Simulation summary

- ferberite (FeWO4) in P2/c, #13: revPBE+D3 (remark: D3 may have made this false) calculated least direct gap 0.08 eV
- Sr3Cu2Sc2O5S2 in I4/mmm: PBE0 lattice constant a 4.066 Å, lattice constant c 26.032 Å; vs lab value: a = 4.07, c = 26.02 Å (powder X-ray diffraction)
- Hf2SnC MAX phase: rev-vdW-DF2 bulk modulus 146 GPa; vs lab value: bulk modulus 169 GPa (MAX phase)
- δ-Y2S3 in P21/m, #11: vdW-DF-cx formation energy -2.21 eV per atom; vs lab value: formation enthalpy -1180 kJ/mol (298 K)
- rhombohedral TiF3 in R-3c, #167: LAK calculated band gap 0.48 eV
- SrSeO4 in P21/c, #14: optB86b-vdW volume 14.6 Å³ per atom; vs lab value: volume 14.52 Å³/atom (diffraction)
- rock-salt KI: rev-vdW-DF2 formation energy -1.52 eV per atom; vs lab value: formation enthalpy -327.65 kJ/mol, or -1.6979 eV/atom (298 K)
- Rb2CuCl4 in Cmce: GGA-PBEsol isotropic shear modulus 8.44 GPa, isotropic Young's modulus 21.4 GPa, isotropic Poisson's ratio 0.269, elastic constant C11 40.7 GPa, elastic constant C12 11.3 GPa, elastic constant C13 11.3 GPa
- cubic BAs: PBE0 calculated band gap 2.49 eV; vs lab value: band gap 1.82 eV (cubic (zinc blende), single crystal, 300 K, UV-visible absorption)
- m-ZrO2: HSE06+D3 volume 11.4 Å³ per atom; vs lab value: volume 11.70 Å³/atom (diffraction)
- Cr3Si in Pm-3n, #223: GGA-PBEsol volume 11.1 Å³ per atom; vs lab value: volume 11.81 Å³/atom (diffraction)
- Ce3Pd3Bi4 in I-43d, #220: AM05 magnetic moment 0.00 μB per atom
- CsCl-type CsBr: r2SCAN0 isotropic shear modulus 9.49 GPa, isotropic Young's modulus 23.7 GPa, isotropic Poisson's ratio 0.249, elastic constant C11 31.3 GPa, elastic constant C12 8.0 GPa, elastic constant C13 8.0 GPa; vs lab value: shear modulus 8.8 GPa, Young's modulus 22 GPa, Poisson's ratio 0.266 (polycrystal, 293 K, Hill average computed from single-crystal elastic constants), C11 30.63 GPa (CsCl type, single crystal, 298 K), C12 8.4 GPa (CsCl type, single crystal, 298 K)
- RbSc(SeO3)2 in P63mc, #186: rev-vdW-DF2 volume 16.6 Å³ per atom; vs lab value: volume 16.57 Å³/atom (298 K, diffraction)
- KCN in Pmmn: r2SCAN+rVV10 formation energy -0.38 eV per atom; vs lab value: KCN (I, Fm-3m): formation enthalpy -113.47 kJ/mol (298.15 K, solution calorimetry)
- VCl3 in R-3, #148: r2SCAN-L spin moment of V 1.70 μB
- CdSiP2 chalcopyrite: DFT-LDA bulk modulus 88 GPa; vs lab value: bulk modulus 97 GPa (chalcopyrite)
- HoMnO3 in P63cm: HSE06+D3 volume 11.9 Å³ per atom; vs lab value: volume 12.43 Å³/atom (diffraction)
- Ca2Ge in Pnma, #62, at the r2SCAN geometry: CAM-B3LYP calculated band gap 3.03 eV
- PdTe2 in P-3m1, #164: GGA-PBE formation energy -0.33 eV per atom; vs lab value: formation enthalpy -75.75 kJ/mol (298.15 K, solution calorimetry)
- BeAl6O10 in P21/c: SCAN lattice constant a 8.903 Å, lattice constant b 13.788 Å, lattice constant c 9.532 Å, cell angle β 90.03 degrees
- ZrCl3 in P63/mcm, #193: vdW-DF3-opt2 lattice constant a 6.301 Å, lattice constant c 6.019 Å; vs lab value: a = 6.38 Å (β-TiCl3 type, X-ray diffraction)
- C15 LaRh2: r²SCAN volume 18.6 Å³ per atom; vs lab value: volume 18.49 Å³/atom (diffraction)
- Ba2In2Se5 in Pbca: HSE06+D3 volume 29.4 Å³ per atom; vs lab value: volume 30.57 Å³/atom (diffraction)
- Li(H2SeO3)(HSeO3) in Pc, #7: optB86b-vdW lattice constant a 5.447 Å, lattice constant b 7.874 Å, lattice constant c 7.084 Å, cell angle β 122.20 degrees
- pyrite-type NiS2 in Pa-3, #205: RPBE volume 15.6 Å³ per atom; vs lab value: volume 15.24 Å³/atom (135 K, diffraction)
- W5Si3-type V5Si3: r2SCAN+D4 spin moment of V 0.00 μB
- B1 NbC: optB86b-vdW lattice constant a 4.473 Å; vs lab value: a = 4.461 Å (γ, fcc (rock-salt))
- uvarovite (Ca3Cr2Si3O12): vdW-DF2 spin moment of Cr 2.43 μB
- inverse Heusler Fe2CoSi in F-43m: revPBE+D3 volume 10.6 Å³ per atom
- In2Te3 in Imm2, #44: BEEF-vdW lattice constant a 4.490 Å, lattice constant b 13.509 Å, lattice constant c 6.426 Å
- Ir3Ge7-type Mo3Sb7: r2SCAN+D4 lattice constant a 9.587 Å; vs lab value: a = 9.568 Å (polycrystal, diffraction)